{"compound": "fluoroperovskite CsCaF3", "method": "GW (G0W0@PBE)", "computed smallest direct gap [eV]": 10.53}
{"compound": "B6O", "space_group": "R-3m", "system": "biaxial ε∥ = -2%, (0001) plane", "method": "DFT-PBEsol", "volume [Å³/atom]": 7.0, "experiment": "unstrained B6O (R-3m): volume = 7.34 Å³/atom (diffraction)"}
{"compound": "Rh2P", "space_group": "Fm-3m", "method": "DFT-PBEsol", "remark": "without LO-TO splitting", "highest zone-center phonon [cm-1]": 336}
{"compound": "WAlN2", "space_group": "P3m1", "method": "DFT-r2SCAN", "density of states within about 0.2 eV of the Fermi level [states/eV per atom]": 0.651, "mean Fermi velocity [10⁵ m/s]": 2.420}
{"compound": "hexagonal LiO", "system": "biaxial ε∥ = +3%, (11-20) plane", "method": "DFT-PBE", "computed band gap [eV]": 2.08, "experiment": "unstrained LiO (P63/mmc): optical gap = 3.0 eV (powder, 295 K, UV/Vis diffuse reflectance)"}
{"compound": "LaNi2Ge2", "space_group": "I4/mmm", "method": "DFT-PBEsol", "remark": "without LO-TO splitting", "highest zone-center phonon [cm-1]": 244}
{"compound": "ScAlNAs", "space_group": "P3m1", "method": "DFT-PBEsol", "remark": "without LO-TO splitting", "highest zone-center phonon [cm-1]": 646}
{"compound": "bromellite (BeO)", "system": "P = 3 GPa", "method": "DFT-PBEsol", "elastic Debye temperature [K]": 1245, "experiment": "BeO (P63mc) at ambient pressure: Debye temperature = 1173 K"}
{"compound": "LaGa2", "space_group": "P6/mmm", "method": "PBE+rVV10L", "formation energy [eV/atom]": -0.72, "experiment": "formation enthalpy = -207.6 kJ/mol (298 K, direct synthesis calorimetry)"}
{"compound": "cadmium thiogallate (CdGa2S4)", "method": "DFT (LDA)", "volume [Å³/atom]": 21.5, "experiment": "volume = 22.37 Å³/atom (diffraction)"}
{"compound": "rock salt CaSe", "space_group": "Fm-3m", "method": "DFT-HSE06", "computed smallest direct gap [eV]": 4.005, "experiment": "smallest direct gap = 4.9 eV (NaCl type, single crystal, 2 K, direct gap at X point)"}
{"compound": "rock salt TaC", "space_group": "Fm-3m", "system": "+2.4% uniaxial deformation along [001]", "method": "DFT-r2SCAN", "density of states within about 0.2 eV of the Fermi level [states/eV per atom]": 0.307, "mean Fermi velocity [10⁵ m/s]": 9.830, "Drude plasma energy (mean over directions) [eV]": 8.324, "Drude plasma energy (in the basal plane) [eV]": 8.401, "Drude plasma energy (along c) [eV]": 8.167, "resistivity times mean free path, ρλ (mean over directions) [10⁻¹⁶ Ω m²]": 7.112, "experiment": "unstrained TaC (Fm-3m): plasma energy = 7.9 eV (fit to optical phase data)"}
{"compound": "Ag3Pb", "space_group": "Pm-3m", "method": "TPSS", "volume [Å³/atom]": 19.7}
{"compound": "ScInAl2N4", "space_group": "P4mm", "method": "MACE-MPA-0+D3(BJ) (machine-learned potential)", "remark": "without LO-TO splitting", "highest zone-center phonon [cm-1]": 748}
{"compound": "CsCl-type RuSi", "method": "PET-OMAD-S (machine-learned potential)", "longitudinal speed of sound in a polycrystal [km/s]": 6.784, "transverse speed of sound in a polycrystal [km/s]": 3.610, "elastic Debye temperature [K]": 520.1}
{"compound": "TaAgCo2", "space_group": "P4/mmm", "method": "DFT-r2SCAN", "computed band gap [eV]": 0.00}